First-principles data

PBE predicts that Li$_{3}$Ca in No. 221 (remark: doubtful: the cell and its end members may not have kept one structure) has a mixing energy relative to Ca and Li in the Fm-3m structure of 64.06 meV per atom.
GFN1-xTB (tight binding) predicts that ordered Si$_{0.5}$Ge$_{0.25}$Sn$_{0.25}$ in No. 25 (ε$_{biax}$ = +0.75% in the (001) plane) (remark: without LO-TO splitting) has a highest optical phonon frequency at Γ of 452 1/cm.
GW (G₀W₀@PBE) predicts that rhombohedral GeSe (remark: doubtful: the step to a band edge, which was taken from another method's bands, may not hold here) has a computed VBM–CBM gap of 0.25 eV. Measurements on GeSe (Pnma) find a band gap of 1.0 eV (single crystal, optical absorption).
PBEsol gives CaCuN in No. 194 a K$_{0}$ of 109 GPa.